Computed values

Within HSE06, CsRb$_2$BN$_2$ [No. 139] is found to have a computed band gap of 2.66 eV.
Within r²SCAN+rVV10, RhTeI [No. 59] is found to have a computed band gap of 0.00 eV.
Within r²SCAN+D4, germanium telluride (GeTe) [No. 166] is found to have a computed band gap of 0.00 eV. When GeTe (distorted rock salt, R3m) is measured, the band gap is 0.6 eV.
Within r2SCAN, Ra$_3$AuH$_5$ [No. 194] is found to have a computed band gap of 1.54 eV.
Chevrel-phase ErMo$_6$Se$_8$ was studied in r2SCAN (remark: 4f levels left out), where its computed band gap equals 0.00 eV. When it is measured, the band gap is 0 eV (a metal, no gap).
sodium tungstate (Na$_2$WO$_4$) [No. 227] was studied in DD-r²SCANH with spin-orbit coupling, where its computed band gap equals 8.88 eV.
Within PBE, BaCe$_2$Rh$_6$ [No. 164] is found to have a computed band gap of 0.00 eV.
Within HSE06, Ac$_2$SbO$_2$ [No. 64] is found to have a computed band gap of 1.00 eV.
strontium zinc oxide (SrZnO$_2$) [No. 62] was studied in HSE06, where its computed band gap equals 3.90 eV. Measurements on SrZnO2 (Pnma) find a band gap of 3.95 eV (nanostructure, optical absorption edge).
Within BEEF-vdW, Re2Pd2Ag [P-3m1] is found to have a computed band gap of 0.00 eV.
Tb$_3$NbO$_7$ [No. 63] was studied in r2SCAN (remark: 4f levels left out), where its computed band gap equals 3.25 eV.
Rb$_2$ZrBr$_6$ [No. 225] was studied in HSE06, where its computed band gap equals 3.77 eV.
Within HSE06, defect chalcopyrite HgGa2Se4 [I-4] is found to have a computed band gap of 1.77 eV. Measurements on it find a band gap of 1.95 eV.
Within HSE06, K$_2$TeS$_2$ [No. 36] is found to have a computed band gap of 1.75 eV.
Within rev-vdW-DF2, tin dioxide (SnO$_2$) [No. 164] is found to have a computed band gap of 1.78 eV. Experimentally, SnO2 (phase not stated) has a band gap of 3.6 eV (macroscopic bulk).
bismuth sulfate (Bi$_2$(SO$_4$)$_3$) [No. 148] was studied in G0W0 with spin-orbit coupling, where its computed band gap equals 6.02 eV.